Calculated properties

We ran HSE06 on BaI2 (barium iodide) in No. 31 and found that its calculated min. direct gap is 4.60 eV. We ran HSE06 on GeLiSbTe3 in No. 144 and found that its calculated band-gap energy is 1.1 eV. We ran r²SCAN on B24CMg2 in No. 118 and found that its mean atomic volume is 8 Å3/atom. We ran HSE06 on LiSbS2 in P4/mmm and found that its E_form is -0.6 eV atom⁻¹. We ran PBEsol on Sr2N (strontium subnitride) in No. 164 and found that its ρel-ph (T = 300 K, lowest-resistivity direction) is 5.89 μΩ-cm, its resistivity anisotropy ρ_max/ρ_min is 10.74 and its line resistivity at 8 nm linewidth and 300 K (square cross-section) is 30.2 μΩ-cm. We ran r2SCAN with independent particles and HSE06's gap, where absorption reaches 1 per μm on As2CaO8Sn in No. 12 (remark: by direct transitions alone, 0.53 eV above the indirect gap) and found that its photon energy at which the absorption coefficient reaches 1 μm⁻¹ is 4.85 eV. We ran r2SCAN+U on AgMnIO6 in R3 and found that its volumetric mass density is 5.26 g/cc. When NaTe2Y in No. 166 is calculated with r²SCAN, the mean refractive index change per unit pressure is 29.22 10⁻³ per GPa, the max. stress optical coefficient (SOC) is 9.57 per TPa, the maximum M2 (longitudinal acoustic mode) is 41.02 10⁻¹⁵ s³/kg and the highest value of the Brillouin figure n⁷p²/(ρv) is 795.1 10⁻⁹ m² s/kg. We ran r2SCAN+rVV10 on InO2Sc in No. 160 and found that its total magnetic moment per atom is 0.0 Bohr magnetons per atom. When KBO2 in R-3c is calculated with HSE06, the calculated band-gap energy is 6.1 eV. When Li2SO4·H2O in No. 4 is calculated with r²SCAN, the mean atomic volume is 10 Å3/atom. Experimentally, Li2SO4·H2O (P21) has a volume of 10.33 Å³/atom (diffraction). We ran HSE06 on Na2PdSe2 in No. 36 and found that its calculated band-gap energy is 1.6 eV. We ran r²SCAN on NaPaPt4 in No. 216 and found that its E_form is -0.8 eV atom⁻¹. When CdI2-type hafnium diselenide is calculated with r2SCAN+D4, the volumetric mass density is 7.24 g/cc and the signed distance to the hull of all other phases (positive above) is -222 meV/atom. In the lab, it shows a density of 7.46 g/cm³. When Ge2O6Th in No. 155 is calculated with r²SCAN (remark: without LO-TO splitting), the maximum zone-center phonon frequency (no LO-TO splitting) is 836 cm-1. We ran HSE06 on As2Cu2KSm in No. 164 (remark: 4f levels left out) and found that its calculated band-gap energy is 0.0 eV. When CrO(OH) in R3m is calculated with HSE06+D3, the calculated band-gap energy is 4.9 eV. In experiments on CrO(OH) (phase not stated), the optical gap is 3.0 eV (n-type inner layer of passive film on Cr, pH 8.5 buffer, photocurrent spectroscopy). When Br2Pb3Se2 in No. 166 is calculated with DD-r2SCANH with spin-orbit coupling, the calculated band-gap energy is 1.0 eV. Experimentally, Br2Pb3Se2 (cubic) has a band gap of 1.48 eV. When GaMg2Pt in No. 216 is calculated with r²SCAN, the volumetric mass density is 8.11 g/cc, the cohesive energy Ec is 3.52 eV atom⁻¹ and the N(EF) is 0.252 per eV per atom. When B2Li3O6Sc in No. 1 is calculated with r²SCAN, the total magnetic moment per atom is 0.0 Bohr magnetons per atom. We ran r²SCAN on K2SrCu in R-3m and found that its room-temperature resistivity is 7 μΩ-cm. We ran r²SCAN on InRhRuTi in No. 166 and found that its α²F-weighted log-average phonon energy from r2SCAN is 16.8 meV and its electron–phonon coupling constant times mean square phonon energy is 23 meV². When Ga3InSe6 in No. 1 is calculated with r²SCAN, the electronic part of the relative permittivity (εel) is 6.94, the lowest optical phonon frequency at Γ is 49 cm-1 and the wavenumber of the highest vibrational mode at the Brillouin zone center with TO–LO splitting is 288 cm-1. We ran r²SCAN on NiSiTh in No. 194 and found that its α_sol (flat surface) is 47 %, its plasmonic quality factor −ε1/ε2 at 633 nm is 0.00, its spectral reflectance at 633 nm is 49 %, its variation of reflectance R with polarisation at 633 nm is 1 points and its principal plasma energy ratio ħω_p,mid/ħω_p,max is 1.